With MEAM (force field), we obtain for NiFe5Mn2 (space group Amm2) a Voigt–Reuss–Hill shear modulus of 71.77 GPa and a modulus of elasticity (Hill average) of 187.4 GPa.
Calculations on Ag2CO3 (space group P21/m) (-0.8% uniaxial strain along [010]) with GW (G₀W₀@PBE) yield a calculated smallest direct gap of 2.519 eV.
With HSE06@PBE, we obtain for sinoite (Si2N2O) (+2.4% biaxial strain in the (001) plane) a calculated smallest direct gap of 6.166 eV.
Calculations on cubic TaKO3 with PET-MAD-S 1.6 (machine-learned potential) yield a Voigt–Reuss–Hill shear modulus of 117.5 GPa, a modulus of elasticity (Hill average) of 290.1 GPa, a Poisson's ratio (Voigt–Reuss–Hill average) of 0.234, a longitudinal wave velocity of the polycrystalline aggregate of 6.960 km/s, a S-wave velocity of the polycrystalline material of 4.102 km/s and a Debye temperature ΘD from the average sound velocity of 579.4 K. As measured, it has a shear modulus of 124 GPa, a Young's modulus of 316 GPa, a Poisson's ratio of 0.27 and a Debye temperature of 594 K (cubic perovskite, from elastic constants, low-temperature limit).
Calculations on a sheet of ScBiSeTe2 with HSE03 (remark: doubtful) yield an ionization potential of 6.3 eV.
Calculations on B2 CoFe (space group Pm-3m) with DFT (LDA) yield a mean atomic volume of 11 Å3/atom. As measured, CoFe (Pm-3m) has a volume of 11.66 Å³/atom (diffraction).
With PBE+D3(BJ), we obtain for Re2W2S4TeSe3 (space group Pm) (at 0.5 GPa) a N(E) within ~0.4 eV of EF of 0.390 states/eV per atom.
With DFT (PBE), we obtain for rock salt TiC (space group Fm-3m) a Poisson's ratio (Voigt–Reuss–Hill average) of 0.211, a longitudinal wave velocity of the polycrystalline aggregate of 10.05 km/s, a S-wave velocity of the polycrystalline material of 6.079 km/s and a Debye temperature ΘD from the average sound velocity of 922.7 K. Measurements on it find a Poisson's ratio of 0.191 (NaCl type, 293 K), a longitudinal speed of sound of 10.03 km/s (298 K), a transverse speed of sound of 6.1 km/s (ceramic, 96% dense, pulse-echo ultrasonic) and a Debye temperature of 935 K (300 K).